Simulation summary

formula, symmetry, system, theory, result, expt.
Cu8GeSn, P422, [110] axis strained uniaxially by +1%, HSE06, density of states within about 0.2 eV of the Fermi energy 0.173 states/eV per atom; strain energy per atom 0.495 meV/atom; tension-positive uniaxial stress 1.105 GPa, -
Co3GePdSi3, R3, -, PBEsol, reflectivity at 589 nm 48.18 %; refractive index at 589 nm 3.358; 589 nm extinction coefficient 2.632; refractive index at 193 nm 2.013; 193 nm extinction coefficient 2.742, -
CsCl-type InRh, -, [111] axis strained uniaxially by +0.5%, SevenNet-l3i5 (machine-learned potential), strain energy per atom 0.165 meV/atom; tension-positive uniaxial stress 0.613 GPa, -
Al3B3N3P2Sb, P31m, -, PET-OMat-S (machine-learned potential), volume 12.5 A^3/atom, -
FePt6Pd, Pmm2, on the lattice of FeCo6Pd, HISS, density of states within about 0.2 eV of the Fermi energy 0.445 states/eV per atom; electron spin polarization in an energy window around EF -38.11 %; largest atomic spin magnetic moment 3.385 μ_B, -
Al2CoCrPt2Ti2, Pmmm, -, v2-sregTM, total magnetic moment per atom 0.13 μB per atom, -
In2Rh, Fm-3m, -, r2SCAN, formation energy -0.40 eV/atom, -
MgLa2Te4, R-3m, -, PET-MAD-S 1.6+D3(BJ) (machine-learned potential), volume 35.4 A^3/atom, -
Ag2MgSe4Si, I-42m, -, PBEsol, modulus of rigidity (Hill average) 14.68 GPa; VRH Young's modulus 40.54 GPa; C11 69.38 GPa; C12 51.60 GPa; C13 50.08 GPa, -
O4PtSe, Cmcm, at a pressure of 2.5 GPa, r2SCAN, volume 11.7 A^3/atom, -
AlN2V3, P6_3/mmc, -, r2SCAN, C33 416.2 GPa; C44 140.1 GPa; ν_VRH 0.247; longitudinal sound velocity vl (polycrystalline) 8.663 km s⁻¹; transverse sound velocity vt of the polycrystalline aggregate 5.022 km s⁻¹; Debye temperature (elastic) 754.9 K, -
BiCu2O2Se2Y, Cmm2, at a pressure of 5 GPa, MACE-MPA-0 (machine-learned potential), volume 16.4 A^3/atom, -
UReB3, P63/mmc, +0.8% uniaxial strain along [11-20], r2SCAN, volume 11.4 A^3/atom, unstrained UReB3 (P63/mmc): volume = 11.40 Å³/atom (diffraction)
AlGa2In4P7, R3m, [1-100] axis strained uniaxially by +0.5%, r2SCAN, unit-cell parameter a 4.051 Å; lattice parameter c 69.41 Å; theoretical density 4.269 g/cm3; average nearest-neighbour interatomic distance 2.429 Å; min. P–1NN distance 2.354 Å; maximum first-shell bond length around phosphorus 2.561 Å, -
InB2P3, P63/m, -, HSE06, calculated band-gap energy 0.00 eV, -
hexagonal cadmium(II) telluride, -, under biaxial strain of -0.8% in the (10-10) plane, PBEsol, calculated min. direct gap 0.723 eV, "CdTe (P63mc): band gap = 1.47 eV (film, UV-Vis absorption)"
Cr2GeN, P6_3/mmc, -, r2SCAN, formation energy -0.30 eV/atom, -
Al2CLa2Mo2, C2/m, -, MS0, density of states within about 0.2 eV of the Fermi energy 0.680 states/eV per atom, -
Al2Ti, Cmmm, -, PBEsol, volume 15.6 A^3/atom, volume = 16.09 Å³/atom (diffraction)
Nb2RuMo, P4/mmm, -, PBEsol+DMFT, largest long-lived d-shell local moment in the paramagnetic state 0.064 μ_B; largest unscreened (instantaneous) d-shell local moment 1.716 μ_B; mass enhancement factor 1.119, -
Ba2NiGe2O7, P-421m, -, PET-OMat-S (machine-learned potential), volume 16.9 A^3/atom, -
Cu2SnBi, P-3m1, P-3m1 order with 25% unlike pairs, PET-OMat-S (machine-learned potential), modulus of rigidity (Hill average) 22.88 GPa; VRH Young's modulus 61.65 GPa; C11 95.58 GPa; C12 60.40 GPa; C13 50.22 GPa; C33 94.06 GPa, -
Ca2NiLi3Ga4, P-4m2, -, r2SCAN+rVV10, density of states within about 0.2 eV of the Fermi energy 0.515 states/eV per atom, -
Co3Cu2Ni, P4mm, under biaxial strain of -0.5% in the (001) plane, r2SCAN, calculated band-gap energy 0.00 eV, -
O (oxygen), P4_2/mnm, at a pressure of 4 GPa, TPSS, total magnetic moment per atom 1.00 μB per atom, -
Cl6GaSb, R-3, -, optB88-vdW, effective mass of electrons 0.83 m_0, -
Au3CaNi2, P6/mmm, lattice fixed to that of BaAu3Ni2, PBEsol, C13 73.60 GPa; C33 178.0 GPa; C44 50.17 GPa; largest atomic spin magnetic moment 0.173 μ_B; ν_VRH 0.313; longitudinal sound velocity vl (polycrystalline) 3.641 km s⁻¹, -
BaO5SrY2, P-1, under biaxial strain of -1.5% in the (001) plane, HSE06, calculated min. direct gap 4.686 eV, -
W2Mn4GeSi, P4/mmm, -, HSE12, lowest zone-center optical phonon frequency (negative if imaginary) 138.8 cm-1, -
Al4CoPtRh2, R-3m, under biaxial strain of +1% in the (0001) plane, r2SCAN, total magnetic moment per atom 0.21 μB per atom, -
CdMgTe6Zn4, Cm, -, vdW-DF-C09, effective mass of electrons 0.09 m_0, -
Ag3KO6Rb2, C2/m, -, PBEsol, volume 16.6 A^3/atom, -